Simulation summary

ωB97X predicts that monoclinic Rb2Ag2HfTe4 (C2/m) (-1% isotropic strain within the (001) plane) has a calculated band gap of 4.81 eV.
AM05 gives MgAlBr6 (Fm-3m) (remark: without LO-TO splitting) a highest optical phonon frequency at Γ of 273 cm⁻¹.
HSE06 predicts that tetragonal YHf2Al4 (I4/mmm) (-0.8% isotropic strain within the (001) plane) has a calculated band gap of 0.00 eV.
PBEsol predicts that rhombohedral Li3NbS3Se (R3m) has a density ρ of 2.162 g/cm3, a mean NN distance of 2.363 Å, a unit-cell parameter a of 8.666 Å, a lattice constant c of 10.24 Å and an average Li-site bond length (4 nearest neighbors) of 2.534 Å.
r2SCAN+rVV10 predicts that rhombohedral Sr2CoGe (R3m) (+1% [0001] uniaxial strain) has a DOS within ~0.2 eV of E_F of 0.990 states/eV per atom, a strain energy of 0.399 meV per atom and an axial stress under uniaxial loading (tensile positive) of 0.444 GPa.
r2SCAN gives tetragonal Ni4In3 (I4/mmm) a calculated band gap of 0.00 eV.
r2SCAN gives rhombohedral La4Tl3 (R-3) a bulk elastic modulus of 38 GPa.
rev-vdW-DF2 predicts that ZrSn2S6 (P-31m) (P-31m order with 33% unlike pairs) has an atomic volume of 22.9 Å^3/atom.
r2SCAN predicts that FeBiO (R-3m) has a unit-cell parameter a of 3.386 Å, a lattice constant c of 32.51 Å, a density ρ of 8.671 g/cm3 and a mean NN distance of 2.409 Å.
MS-PBEl predicts that hexagonal YPt2Sn (P6_3/mmc) (+3% strain along [1-100], no Poisson relaxation) has a DOS within ~0.2 eV of E_F of 0.451 states/eV per atom.
rVV10 predicts that rhombohedral LiSc4Co2 (R-3m) has a calculated band gap of 0.00 eV.
MACE-MPA-0 (machine-learned potential) gives monoclinic Ag8Bi2Sb (C2/m) an E_f of 0.12 eV per atom.
HSE06 gives orthorhombic K4Cu2AsSb (Amm2) a unit-cell parameter a of 6.178 Å, a unit-cell edge length b of 10.35 Å, a lattice constant c of 7.725 Å, a density ρ of 3.228 g/cm3, a mean NN distance of 2.902 Å and a min. Sb–1NN distance of 2.528 Å.
TPSSh gives monoclinic In2Al3AsSb4 (Cm) a calculated band gap of 1.18 eV.
MS0 gives orthorhombic NaNCO (Cmcm) (remark: doubtful: it includes the strain energy of another functional's geometry) an E_f of -0.20 eV per atom.
r2SCAN predicts that cubic Ca2BiTaO6 (Fm-3m) has an E_f of -2.51 eV per atom.
HSE06 predicts that rhombohedral NbSn2S3Se3 (R3) (external pressure of 6 GPa) (remark: doubtful: the average over energy may be far from the value at the Fermi level itself, and can even change the other way) has a DOS within ~0.2 eV of E_F of 0.176 states/eV per atom.
PBEsol predicts that Mg2Pb2Zn3S7 (Cm) (on the lattice of Mg2Cd2Zn3S7) has a hole effective mass m_h* harmonically averaged over directions of 0.944 m_0.
MACE-MPA-0+D3(BJ) (machine-learned potential) predicts that naphthalene (C10H8) (external pressure of 0.5 GPa) (remark: doubtful: it relaxed to a cell whose proportions differ from the given one's by over 8%) has an atomic volume of 9.3 Å^3/atom. In experiments on C10H8 (P21/c) at ambient pressure, the volume is 9.50 Å³/atom (80 K, diffraction).
LDA predicts that tetragonal Sr2NiO2Br2 (I4/mmm) (ferromagnetic) has a calculated band gap of 0.00 eV.
OFR2 predicts that orthorhombic Y4PtTe3 (Cmmm) has a DOS within ~0.2 eV of E_F of 0.614 states/eV per atom.
LDA predicts that Cs2InBiI6 (Fm-3m) (+1.5% biaxial strain in the (111) plane) has a strain energy of 1.094 meV per atom and a ⟨σ_∥⟩ (tension positive) of 0.254 GPa.
PBEsol predicts that rhombohedral Al5P4As (R-3m) has a stiffness matrix element C33 of 156.3 GPa, a stiffness matrix element C44 of 60.59 GPa, a polycrystalline Poisson's ratio ν (Hill average) of 0.287, a v_L (polycrystal) of 7.140 km/s, a shear sound speed (polycrystalline) of 3.904 km/s and an elastic Debye temperature θ_D of 510.6 K.
PBEsol gives trigonal YLuLa2O6 (P-3m1) an extinction coefficient at 193 nm of 1.299.
mBJ gives orthorhombic CO (carbon monoxide) (Pnma) (external pressure of 0.5 GPa) (remark: doubtful) a hole effective mass m_h* harmonically averaged over directions of 7.833 m_0.
HSE06+D3 gives triclinic C9H9NO2 (P-1) (+2.4% isotropic strain within the (001) plane) a calculated band gap of 4.10 eV.
PBEsol gives cubic Fe6AlSnC2 (Fm-3m) (remark: without LO-TO splitting) a highest optical phonon frequency at Γ of 794 cm⁻¹.
PBEsol gives trigonal Ru3Ni2Cu (P3m1) a DOS within ~0.2 eV of E_F of 1.052 states/eV per atom.
HSE06 predicts that triclinic CuV2O6 (copper(II) metavanadate) (P-1) has a calculated band gap of 3.51 eV.
PBEsol predicts that manganese aluminium boride MAB phase has an atomic volume of 8.8 Å^3/atom. When it is measured, the volume is 9.35 Å³/atom (diffraction).
rVV10 gives tetragonal CuSnSb (I4mm) (remark: without LO-TO splitting) a highest optical phonon frequency at Γ of 114 cm⁻¹.
r2SCAN gives orthorhombic AuCu2GaS4 (Ama2) a density ρ of 5.673 g/cm3, a mean NN distance of 2.285 Å, a unit-cell parameter a of 7.463 Å, a unit-cell edge length b of 7.480 Å and a lattice constant c of 10.95 Å.